Simulation summary

PBEsol predicts that Ga2AlN3 in P3m1 has a volume of 11.1 Å^3/atom.
PBE gives monoclinic La₂MnPdSi₂ in P2₁/c, no. 14 a volume of 21.5 Å^3/atom.
PET-OMat-S (machine-learned potential) gives monoclinic ordered Ta₀.₈₇₅Nb₀.₁₂₅C in C2/m, no. 12 (-1% biaxial strain parallel to (001)) a volume of 11.1 Å^3/atom.
GFN1-xTB (tight binding) gives rhombohedral ordered Sn₀.₂₅Si₀.₂₅Ge₀.₅ in R3m, no. 160 (+1% biaxial strain parallel to (0001)) a volume of 25.7 Å^3/atom.
LDA gives cubic Pb₄SiIBr₃ in P4̄3m, no. 215 a volume of 37.9 Å^3/atom.
Experiment gives unstrained ZnS (F-43m) a volume of 20.51 Å³/atom (diffraction). r2SCAN predicts that zinc-blende ZnS in F4̄3m, no. 216 (-0.5% biaxial strain parallel to (111)) has a volume of 19.4 Å^3/atom.
PBE gives tetragonal ZrNi₄As₂ in P4₂/mnm, no. 136 a volume of 13.4 Å^3/atom.
AM05 gives tetragonal Bi₄As in I4/mmm, no. 139 a volume of 28.4 Å^3/atom.
LDA predicts that hexagonal BaO in P6₃/mmc, no. 194 has a volume of 23.8 Å^3/atom.
MACE-MPA-0 (machine-learned potential) gives TiSi3C4 in P3m1 (at 3 GPa) a volume of 11.1 Å^3/atom.
CHGNet 0.3.0 (machine-learned potential) predicts that CoWP in Pnma (remark: doubtful: it relaxed to a cell whose proportions differ from the given one's by over 8%) has a volume of 12.3 Å^3/atom.
SevenNet-0 (machine-learned potential) gives HfVS4 in I-4m2 (at 5 GPa) a volume of 19.1 Å^3/atom.
PBEsol gives orthorhombic ordered Nb₀.₇₅Ta₀.₂₅O₂ in C222, no. 21 (P = 4 GPa) a volume of 11.5 Å^3/atom.
Experiment gives unstrained BAs (F-43m) a volume of 13.63 Å³/atom (diffraction). MACE-MPA-0 (machine-learned potential) gives wurtzite BAs (-1.2% biaxial strain parallel to (0001)) a volume of 13.8 Å^3/atom.
r2SCAN+rVV10 predicts that tetragonal Ag₂CuAl in I4̄m2, no. 119 has a volume of 15.0 Å^3/atom.
PBEsol gives Heusler TaRu₂Al in Fm3̄m, no. 225 a volume of 14.4 Å^3/atom.